* ScMn2Sb2 (P-3m1): GGA-PBEsol volume per atom 21 Å³ per atom
* Ga3AlP3As (R3m), biaxially strained by +3% in the (0001) plane: GFN1-xTB (tight binding) volume per atom 23 Å³ per atom
* ordered WS0.75Se1.25 (P3m1), P3m1 atomic arrangement with 30% mixed pairs: PBE+D3(BJ) volume per atom 19 Å³ per atom
* SnSe2O6 (Pa-3): r²SCAN volume per atom 15 Å³ per atom
* NiSnBi2O8 (C2/m): LDA volume per atom 13 Å³ per atom
* Ge2Sb4Se3Te5 (R3m), biaxially strained by +0.75% in the (0001) plane: rev-vdW-DF2 volume per atom 29 Å³ per atom
* AlPO4 (P2_1), biaxially strained by -3% in the (010) plane: GGA-PBE volume per atom 15 Å³ per atom; vs observed: unstrained AlPO4 (P3121): volume = 12.86 Å³/atom (diffraction)
* CdZn5O6 (Cm), +1% strain applied along the [100] axis: GGA-PBE volume per atom 13 Å³ per atom